First-principles data

We ran LDA+U on K2AgFeF6 (Fm-3m) (+2% uniaxial strain along [111]) (remark: not the ground state; doubtful) and found that its orientationally averaged effective hole mass (harmonic average) is 1.422 m_0.
We ran PBE+U on KAg3Mn4F12 (Amm2) and found that its atomic volume is 14.4 Å³ per atom.
When CaZn3O4 (P3m1) is calculated with SevenNet-l3i5 (machine-learned potential), the bulk modulus K is 108 GPa.
When SbTaS2Se2 (P-6m2) (-1% uniaxial strain along [11-20]) is calculated with PBE+D3(BJ), the density of states N(E) averaged over approximately EF ± 0.2 eV is 0.590 states/eV per atom, the energy relative to the unstrained structure is 0.863 meV/atom and the applied uniaxial stress (σ > 0 for tension) is -1.243 GPa.
We ran EAM (force field) on MoAl2 (P4/mmm) (+1.5% biaxial strain in the (001) plane) (remark: without LO-TO splitting) and found that its highest phonon wavenumber at q = 0 (without LO–TO splitting) is 246 cm-1.
When WMo3Se3Te5 (P3m1) is calculated with rev-vdW-DF2 (remark: doubtful), the orientationally averaged effective hole mass (harmonic average) is 2.582 m_0.
When PbRu3O8 (C2/m) is calculated with MACE-MPA-0 (machine-learned potential), the atomic volume is 11.9 Å³ per atom.
When ZrCrCSi (R3m) (at 6 GPa) is calculated with DFT-PBE (remark: doubtful), the density of states N(E) averaged over approximately EF ± 0.2 eV is 0.493 states/eV per atom.
As measured, InSe (R3m) has a band gap of 1.29 eV (γ). When γ-InSe (R3m) is calculated with HSEsol, the theoretical band gap Eg is 0.90 eV.
When ordered Hf0.4Zr0.6O2 (C2/m) is calculated with DFT-PBEsol (remark: doubtful), the orientationally averaged effective hole mass (harmonic average) is 0.703 m_0.
When InGa2NAs2 (P3m1) is calculated with PET-OMat-S (machine-learned potential), the elastic stiffness constant C44 is 25.22 GPa, the ν (Hill average) is 0.385 and the hardness (Vickers, empirical estimate) is 2.365 GPa.
We ran DFT-r2SCAN on Cd2Mn3O8 (C2/m) and found that its net magnetic moment μ is 0.69 μB/atom.
We ran DFT-PBEsol on LaYNb2O8 (C2) and found that its atomic volume is 12.8 Å³ per atom.
When Y2CoGa8 (P4/mmm) (+1% uniaxial strain along [001]) is calculated with DFT-PBE, the average lateral strain is -0.234 %.
Experiment gives MgSiO3 (perovskite (GdFeO3 type), Pnma) a shear modulus of 184.2 GPa (Hill average). Experiment gives MgSiO3 (phase not stated) a Young's modulus of 90 GPa (ceramic). We ran DFT-r2SCAN on MgSiO3 (magnesium metasilicate) (R3c) and found that its orientationally averaged effective hole mass (harmonic average) is 1.792 m_0, its Voigt–Reuss–Hill shear modulus is 155.8 GPa, its Young's modulus (Voigt–Reuss–Hill average) is 385.2 GPa, its elastic stiffness constant C11 is 498.6 GPa and its elastic stiffness constant C12 is 164.8 GPa.
When RuCuAl2 (Amm2) (-1% biaxial strain in the (001) plane) is calculated with DFT-PBEsol, the theoretical band gap Eg is 0.00 eV.
When Ru4Pt (P-3m1) (-2% biaxial strain in the (0001) plane) is calculated with DFT-r2SCAN, the length of lattice vector a is 2.662 Å, the cell length c is 22.13 Å, the D_calc is 14.66 g/cm^3, the mean nearest-neighbour (NN) spacing is 2.628 Å, the shortest center-to-vertex distance in the Pt coordination polyhedron is 2.662 Å and the first-shell Pt bond distance (max.) is 2.943 Å.
We ran SevenNet-l3i5 (machine-learned potential) on ordered AlP0.5As0.5 (R3m) and found that its elastic stiffness constant C44 is 30.83 GPa, its ν (Hill average) is 0.301, its hardness (Vickers, empirical estimate) is 5.380 GPa, its polycrystalline longitudinal elastic wave velocity vl is 6.438 km s⁻¹, its transverse elastic wave velocity in the polycrystal is 3.438 km s⁻¹ and its ΘD (elastic) is 408.0 K.
When Sc2Ga (P6_3/mmc) is calculated with DFT-r2SCAN, the density of states N(E) averaged over approximately EF ± 0.2 eV is 1.293 states/eV per atom.
In the lab, InNbO4 (P2/c) shows a volume of 11.96 Å³/atom (diffraction). We ran DFT-PBE on InNbO4 (indium orthoniobate) (P-4m2) and found that its atomic volume is 11.6 Å³ per atom.
As measured, ZrFe2 (Fd-3m) has a formation enthalpy of -75 kJ/mol. When C15 ZrFe2 (Fd-3m) is calculated with DFT-r2SCAN, the E_f is -0.21 eV atom⁻¹.
We ran DFT-PBEsol on GeSi3C3Sn (R3m) (+1% uniaxial strain along [1-100]) and found that its density of states N(E) averaged over approximately EF ± 0.2 eV is 0.137 states/eV per atom, its energy relative to the unstrained structure is 1.030 meV/atom and its applied uniaxial stress (σ > 0 for tension) is 2.377 GPa.
When NbTi (Pm-3m) is calculated with DFT-PBEsol, the atomic volume is 16.7 Å³ per atom.
When CoPtAl2 (P4/mmm) is calculated with MACE-MPA-0 (machine-learned potential) (remark: without LO-TO splitting), the highest phonon wavenumber at q = 0 (without LO–TO splitting) is 325 cm-1.
We ran HSE06@PBE on Cd2InGa3O8 (R-3m) (+2.4% biaxial strain in the (0001) plane, other dimensions held) and found that its theoretical band gap Eg is 2.64 eV.
When GeO (Cmc21) (at 1 GPa) is calculated with DFT-HSE06, the theoretical band gap Eg is 2.65 eV.
When CdHg3S2Se2 (P3m1) is calculated with DFT-HSE06, the theoretical band gap Eg is 0.24 eV.
We ran DFT-PBE on Nb4CN3 (Cmmm) and found that its density of states N(E) averaged over approximately EF ± 0.2 eV is 0.410 states/eV per atom.
We ran MACE-MPA-0 (machine-learned potential) on Fe3Co2Ni2 (Cm) (+1.5% biaxial strain in the (010) plane) and found that its energy relative to the unstrained structure is 5.392 meV/atom and its average in-plane stress (σxx + σyy)/2 (tensile > 0) is 4.834 GPa.
When SnGeSi3 (R3m) is calculated with MACE-MPA-0 (machine-learned potential), the E_f is 0.10 eV atom⁻¹.
Experimentally, SiO2 (P3121) has a volume of 12.58 Å³/atom (diffraction). We ran DFT (LDA) on SiO2 (silicon(IV) oxide) (I4_1/amd) and found that its atomic volume is 8.4 Å³ per atom.
When CdZnC4N4S4 (I-4) (+1.2% uniaxial strain along [001]) is calculated with DFT-PBEsol, the average lateral strain is -0.159 %.